First-principles data

With DFT-PBEsol, we obtain for W7Ag [C2/m] a volume of 15.8 Å³ per atom. Calculations on delafossite CuInO2 [R-3m, #166] with MACE-MPA-0+D3(BJ) (machine-learned potential) yield a volume of 14.0 Å³ per atom. Experimentally, CuInO2 (R-3m) has a volume of 13.60 Å³/atom (diffraction). With DFT-PBEsol, we obtain for CaMgAu2Sn [F222] a volume of 22.6 Å³ per atom. With DFT (r2SCAN), we obtain for HfNb3C2N2 [Pmmm, #47] a volume of 11.3 Å³ per atom. With PET-OMat-S (machine-learned potential), we obtain for MgO [Fm-3m] (+1.2% biaxial strain in the (110) plane) a volume of 9.8 Å³ per atom. Experiment gives unstrained MgO (Fm-3m) a volume of 9.34 Å³/atom (diffraction). With r2SCAN+SOC, we obtain for BaYZn4 [Immm] a volume of 23.8 Å³ per atom. Calculations on KGeP [R3m] with PET-OMat-S (machine-learned potential) yield a volume of 26.0 Å³ per atom. With SOGGA11, we obtain for MgAuZn2 [I-4m2] a volume of 16.8 Å³ per atom. Calculations on Sn3Pb5O12 [P1, #1] with DFT-PBEsol yield a volume of 14.7 Å³ per atom. Calculations on Ti3Ir2PtAl3 [P-62m] with SevenNet-l3i5 (machine-learned potential) yield a volume of 15.3 Å³ per atom. Calculations on Zn2GaPN4 [I-4, #82] with hybrid DFT (HSE06) yield a volume of 10.6 Å³ per atom. Calculations on TiGe [P6_3/mmc, #194] with vdW-DF-C09 yield a volume of 17.7 Å³ per atom. With PET-OMat-S (machine-learned potential), we obtain for TaCrC [P3m1, #156] (+1.5% biaxial strain in the (11-20) plane) a volume of 12.2 Å³ per atom. With vdW-DF-C09, we obtain for Ru2PtNi [Pmmm, #47] a volume of 13.2 Å³ per atom. With PET-OMAD-S (machine-learned potential), we obtain for Cd3SnTe4 [I-42m] a volume of 36.8 Å³ per atom. With hybrid DFT (HSE06), we obtain for RaAlInTe4 [I222, #23] (+2.4% uniaxial strain along [100]) a volume of 39.1 Å³ per atom. Calculations on MgS [P42/mnm] with SCAN yield a volume of 23.4 Å³ per atom. In experiments on MgS (Fm-3m), the volume is 17.61 Å³/atom (diffraction). With DFT (r2SCAN), we obtain for BaSiP2O8 [C2/m] (at 3 GPa) a volume of 12.1 Å³ per atom. Calculations on Hf2Ti3NbN6 [P-3m1] with r2SCAN+rVV10 yield a volume of 10.4 Å³ per atom. With hybrid DFT (HSE06), we obtain for HfGa3 [Fmmm, #69] a volume of 17.0 Å³ per atom. Measurements on HfGa3 (I4/mmm) find a volume of 17.01 Å³/atom (diffraction). With DFT-PBEsol, we obtain for ordered Mg0.75Zn0.25Se [Amm2, #38] (-1% biaxial strain in the (010) plane) a volume of 26.1 Å³ per atom. Calculations on ordered Mg0.5Zn0.5SnP1.5Sb0.5 [P1, #1] with DFT (LDA) yield a volume of 24.8 Å³ per atom. With DFT (r2SCAN), we obtain for ordered Ga0.75Al1.25AsBi [R3m, #160] a volume of 27.3 Å³ per atom. With r2SCAN+SOC, we obtain for Sr2Ca [R-3m] a volume of 52.1 Å³ per atom. Calculations on InFBrI [R3m, #160] with HSE06+D3 yield a volume of 25.3 Å³ per atom. Calculations on Na2ThAu2Se4 [C2/m, #12] with PET-MAD-S 1.6 (machine-learned potential) yield a volume of 24.6 Å³ per atom. Calculations on CuZn2Al6 [P-62m, #189] with MACE-MPA-0 (machine-learned potential) yield a volume of 15.6 Å³ per atom. With PET-OMAD-S (machine-learned potential), we obtain for KAuO2 [Cmcm, #63] a volume of 19.2 Å³ per atom. In the lab, KAuO2 (Pmmm) shows a volume of 15.75 Å³/atom (diffraction). With DFT-PBEsol, we obtain for TiNiB4 [Cmmm, #65] a volume of 8.1 Å³ per atom. Calculations on Na2TiO3 [C2/c] with r2SCAN+D3(BJ) yield a volume of 13.0 Å³ per atom. Calculations on NaPS [P2_1/m, #11] with DFT (r2SCAN) yield a volume of 22.3 Å³ per atom. Calculations on Ti3TaIn2C2 [P3m1] with PET-MAD-S 1.6 (machine-learned potential) yield a volume of 15.1 Å³ per atom.